DFT results

With PET-OMat-S+D3(BJ) (machine-learned potential), we obtain for LiNa$_{5}$S$_{6}$ [Amm2] (at 0.5 GPa) (remark: without LO-TO splitting) a highest-frequency Γ mode without LO–TO splitting of 457 cm⁻¹. Calculations on MoHfCN [P3m1] (-3.6% biaxial strain in the (0001) plane) with DFT-r2SCAN yield a unit-cell edge length a of 3.004 Å, a length of lattice vector c of 5.698 Å, a density of 11.21 g/cm^3, a mean NN distance of 2.202 Å, a shortest N–neighbor distance in the first coordination shell of 2.233 Å and a longest N–X distance (X = first-shell neighbor) of 2.267 Å. With vdW-DF-cx, we obtain for HfZrO4 [I-4m2] (+4.5% shear strain between [110] and [001]) a calculated band gap of 4.06 eV. Calculations on ordered Sn$_{0.5}$Ge$_{0.5}$Se$_{0.5}$Te$_{0.5}$ [Amm2] (-1.5% biaxial strain in the (001) plane) with DFT-PBE yield an energy relative to the unstrained structure of 5.279 meV atom⁻¹ and a direction-averaged in-plane stress σ$_{ip}$ (positive for tension) of -2.031 GPa. Calculations on LaPd3 [Pm-3m] (on the lattice of ScPd3) with DFT-PBE (remark: without LO-TO splitting) yield a highest-frequency Γ mode without LO–TO splitting of 214 cm⁻¹. With r²SCAN+rVV10, we obtain for NaTlTe2 [I-4m2] (remark: doubtful: it includes the strain energy of another functional's geometry) a formation enthalpy of -0.37 eV atom⁻¹. Calculations on gamma-Ni$_{2}$SiO$_{4}$ (no spin) with DFT-PBE yield a volume of 9.5 Å³ per atom. In experiments on Ni2SiO4 (Fd-3m), the volume is 9.30 Å³/atom (293 K, diffraction). With MACE-MPA-0+D3(BJ) (machine-learned potential), we obtain for Mg2ZrGeO6 [Pmm2] a lowest optical-branch frequency at the BZ center (negative for an imaginary mode) of -89.87 cm⁻¹. Calculations on Cu$_{3}$SbSe$_{4}$ [I$\bar{4}$2m] with DFT-r2SCAN yield a volume of 22.7 Å³ per atom. Experimentally, it has a volume of 22.59 Å³/atom (diffraction). With revTPSS, we obtain for Ta$_{2}$S$_{5}$ [Cmmm] (at 4.5 GPa) a D(E) averaged from about 0.2 eV below to about 0.2 eV above E$_{F}$ of 0.505 states/eV per atom. Calculations on BiSnBaKO$_{6}$ [F$\bar{4}$3m] (at 12 GPa) with DFT-PBE yield a volume of 13.7 Å³ per atom. Calculations on W$_{3}$NbS$_{8}$ [Cmcm] with r²SCAN+SOC yield a calculated band gap of 0.00 eV. Calculations on cubic BaSnO3 [Pm-3m] with vdW-DF2 yield a lowest optical-branch frequency at the BZ center (negative for an imaginary mode) of 104.6 cm⁻¹. Calculations on Li8PbO6 [R-3] (+1.6% uniaxial strain along [0001]) with DFT-PBEsol yield a CBM effective mass of 0.64 m₀. With DFT (LDA), we obtain for CdTe [P6$_{3}$/mmc] (on the lattice of HgTe) a mean NN distance of 2.792 Å and an average distance from the Cd site to its 3 nearest neighbors of 2.792 Å. With DFT-PBE, we obtain for Al7PAs6 [R3m] (-1.2% uniaxial strain along [0001]) a unit-cell edge length a of 4.038 Å, a length of lattice vector c of 68.22 Å, a density of 3.462 g/cm^3, a mean NN distance of 2.448 Å, a shortest As–neighbor distance in the first coordination shell of 2.462 Å and a longest As–X distance (X = first-shell neighbor) of 2.470 Å.